DFT-r2SCAN predicts that Cu8 La1 Sc3 (P3m1, No. 156) has a volume of 15.6 Å³ per atom.

r²SCAN+U gives Cu5 Mg4 O18 Te3 (C2/c, No. 15) a volume of 11.1 Å³ per atom.

DFT-r2SCAN gives As3 La2 Li1 Rh4 (P-4m2, No. 115) a volume of 18.1 Å³ per atom.

DFT-r2SCAN predicts that La2B3Cl (P-6m2) has a volume of 18.1 Å³ per atom.

r²SCAN+rVV10 predicts that Cs4 S4 U1 (I-42m, No. 121) has a volume of 39.6 Å³ per atom.

r²SCAN+rVV10 gives Cl6 Cs1 La1 Na2 (R3, No. 146) a volume of 29.6 Å³ per atom.

DFT-r2SCAN predicts that Au1 La6 Pd2 (Immm, No. 71) has a volume of 30.0 Å³ per atom.

r²SCAN+rVV10 gives Mg1 Rb2 S4 Ti1 (I-4, No. 82) a volume of 28.5 Å³ per atom.

DFT-r2SCAN predicts that C10 Eu1 (Im-3, No. 204) has a volume of 9.9 Å³ per atom. Experimentally, it has a volume of 10.00 Å³/atom (diffraction).

r²SCAN+rVV10 gives C₁₆H₁₄N₄NiO₆S₄ (P-1, No. 2) a volume of 10.6 Å³ per atom. In the lab, it shows a volume of 11.37 Å³/atom (173 K, diffraction).

DFT-r2SCAN predicts that Co4 Ru1 Sc1 (F-43m, No. 216) has a volume of 12.8 Å³ per atom.

DFT-r2SCAN predicts that Ti4PtZn3 (Pmma) has a volume of 15.4 Å³ per atom.

DFT-r2SCAN gives Cu1 Zr1 (Pnma, No. 62) a volume of 17.4 Å³ per atom.

DFT-r2SCAN predicts that Pd1 Y3 Zn2 (P-3m1, No. 164) has a volume of 22.1 Å³ per atom.

r²SCAN+U+rVV10 gives As4 F18 Fe1 (P2₁/c, No. 14) a volume of 13.6 Å³ per atom.

DFT-r2SCAN predicts that Cs1 H4 K1 Zn1 (Cmcm, No. 63) has a volume of 20.8 Å³ per atom.

r²SCAN+rVV10 predicts that Ir3 Ni1 Sb12 (R-3, No. 148) has a volume of 24.9 Å³ per atom.

DFT-r2SCAN predicts that Al1 Ni6 Ta1 (P4/mmm, No. 123) has a volume of 11.5 Å³ per atom.

DFT-r2SCAN predicts that Ca1 O8 Ti2 W1 (C2/m, No. 12) has a volume of 12.0 Å³ per atom.

DFT-r2SCAN gives As3 Ca1 Cu4 (P4/mmm, No. 123) a volume of 16.7 Å³ per atom.

DFT-r2SCAN gives La6CoZnIn2 (R-3) a volume of 29.1 Å³ per atom.

DFT-r2SCAN gives Co1 Mn2 V8 (C2/m, No. 12) a volume of 12.3 Å³ per atom.

DFT-r2SCAN predicts that Bi25 O40 V1 (C2, No. 5) has a volume of 16.6 Å³ per atom.

DFT-r2SCAN predicts that Cs3RbCd2F9 (P-3m1) has a volume of 20.0 Å³ per atom.

r²SCAN+rVV10 gives Lu2 Pb1 Se4 (Pnma, No. 62) a volume of 26.3 Å³ per atom.

r²SCAN+rVV10 predicts that C₁₄H₈N₂O₆U (P-1, No. 2) has a volume of 10.8 Å³ per atom. Measurements on C14H8N2O6U (P-1) find a volume of 11.43 Å³/atom (293 K, diffraction).

r²SCAN+rVV10 gives C₁₅H₉N (Fdd2, No. 43) a volume of 10.0 Å³ per atom.

DFT-r2SCAN gives As2 Ca1 Cr1 (R-3m, No. 166) a volume of 20.7 Å³ per atom.

r²SCAN+rVV10 predicts that Ba1 Ni1 Sr1 (C2/m, No. 12) has a volume of 39.8 Å³ per atom.

r²SCAN+rVV10 gives C₁₂H₃₆Br₈N₆O₂Pd₃ (P-1, No. 2) a volume of 10.7 Å³ per atom.

DFT-r2SCAN predicts that Sr3In4Ge2 (C2/m) has a volume of 28.5 Å³ per atom.

DFT-r2SCAN gives Cr2 Ga1 V4 (R-3m, No. 166) a volume of 13.5 Å³ per atom.